Computed values

| Crystal | Symmetry | Method | Mean atomic volume [Å^3/atom] | experiment |
|---|---|---|---|---|
| GdPdAl | P-62m | r2SCAN meta-GGA | 20.2 | - |
| cubic RbSrCl3 | - | r2SCAN meta-GGA | 36.0 | - |
| W3Si4 | I4/mmm | r2SCAN meta-GGA | 13.7 | - |
| UGa2 | P6/mmm | r2SCAN meta-GGA | 21.3 | volume = 20.52 Å³/atom (diffraction) |
| LuRhCu4 | F-43m | r2SCAN meta-GGA | 13.7 | - |
| B2 HfIr | Pm-3m | DFT (PBE) | 17.8 | - |
| Mg2BiI | I-42d | r2SCAN meta-GGA | 37.4 | - |
| Cd3Sb4O12F2 | R-3m | r2SCAN meta-GGA | 12.9 | - |
| Al2TeS2 | Cmc21 | r2SCAN+rVV10 | 25.3 | - |
| HgTiO3 | R-3c | r2SCAN meta-GGA | 11.4 | - |
| Sn2O3 | P42/m | r2SCAN meta-GGA | 15.2 | - |
| Co2ZnGa | I4/mmm | r2SCAN meta-GGA | 11.7 | - |
| Pd2Pt3Ga | P63/mcm | DFT (PBEsol) | 14.7 | - |
| KScMo2O8 | P-3m1 | r2SCAN meta-GGA | 17.4 | - |
| Cs2SnO2 | P21/m | vdW-DF-cx | 27.8 | - |
| CoSn2TaS8 | Pm | r2SCAN+rVV10 | 20.8 | - |
| RhB | P63/mmc | r2SCAN meta-GGA | 10.1 | - |
| Sc4MgNi2Pd2 | I4/mmm | r2SCAN meta-GGA | 17.4 | - |
| NaIrSe2 | R-3m | r2SCAN meta-GGA | 20.5 | - |
| Ti2Nb3Ge3 | P3 | DFT-LDA | 15.9 | - |
| alpha-CsCl | Pm-3m | r2SCAN meta-GGA | 35.5 | volume = 34.84 Å³/atom (diffraction) |
| TiNbPt8 | P-4m2 | r2SCAN meta-GGA | 15.4 | - |
| LiThCu2P2 | P-3m1 | r2SCAN meta-GGA | 16.1 | - |
| Hf2Mo3Re | R-3m | DFT (PBE) | 17.9 | - |
| theta-TaN | P-6m2 | r2SCAN meta-GGA | 10.8 | volume = 10.78 Å³/atom (diffraction) |
| CaPtAl4Si2 | P4/mmm | r2SCAN meta-GGA | 18.1 | - |
| MgPt2In | Fm-3m | r2SCAN meta-GGA | 16.6 | - |
| Ba2AlSbO6 | Fm-3m | r2SCAN meta-GGA | 12.7 | - |
| Na3Ca2TaO6 | Fddd | r2SCAN+rVV10 | 12.5 | volume = 12.81 Å³/atom (298 K, diffraction) |
| Na2ZnCl4 | Fd-3m | r2SCAN+rVV10 | 22.8 | - |
| ZrGeAs | P4/nmm | r2SCAN+rVV10 | 18.8 | - |
| CuMgF4 | Cmmm | r2SCAN meta-GGA | 11.3 | - |